Computed values

Within PBEsol, NaTaN2 in R-3m, #166 is found to have a lowest optical phonon frequency at Γ (imaginary shown as negative) of 62.62 1/cm, a direction-averaged optical dielectric constant of 8.992 and a direction-averaged n(0) of 2.999. Ge3C in Cm, #8 was studied in PET-OMat-S (machine-learned potential) (remark: without LO-TO splitting), where its top zone-centre optical mode equals 846 1/cm. Within r2SCAN+D3(BJ), SnSSe in P2/m, #10 is found to have an a of 6.118 Å, a cell length b of 3.744 Å, a lattice parameter c of 6.471 Å, a crystal density of 5.148 g/cm³, an average nearest-neighbor distance of 2.622 Å and a conventional unit cell angle β of 90.74 degrees. Within SevenNet-0+D3(BJ) (machine-learned potential), NaTa3O8 in Pmmn, #59 (under uniaxial strain of +2.4% in the [010] direction) is found to have a strain energy per atom of 2.815 meV atom⁻¹ and a σ_uniaxial (tensile > 0) of 2.641 GPa. Within PBE, Pb2HfTiO6 in Fm-3m, #225 is found to have a formation energy per atom of -2.36 eV per atom. Within PET-OMAD-S (machine-learned potential), Nb2W3S5Se5 in Cm, #8 (remark: doubtful: it includes the strain energy of another functional's geometry) is found to have a formation energy per atom of -0.85 eV per atom. Sc2SbFeO6 in Cm was studied in LDA (remark: doubtful), where its conduction-band effective mass equals 4.43 m_e. Cd4HgS5 in Imm2, #44 (+2% biaxial strain parallel to (001)) was studied in LDA, where its m_h* (harmonic average over directions) equals 0.149 m_e, its strain energy per atom equals 2.898 meV atom⁻¹ and its average in-plane stress (tensile positive) equals 0.940 GPa. Within GW (G0W0 from PBE), InAl5Sb2As4 in Pmm2, #25 is found to have a computed direct gap E_g,dir of 1.273 eV. Ta3NbC4 in Cmmm, #65 (under uniaxial strain of -1% in the [010] direction) was studied in rev-vdW-DF2, where its volume per atom equals 11.0 A^3/atom. ReSTe in F-43m, #216 was studied in PBEsol, where its volume per atom equals 21.2 A^3/atom. Measurements on ReSTe (F-43m) find a volume of 21.19 Å³/atom (diffraction). Within PBE+U, NaTlMnO2 in P21/c, #14 is found to have a volume per atom of 16.3 A^3/atom.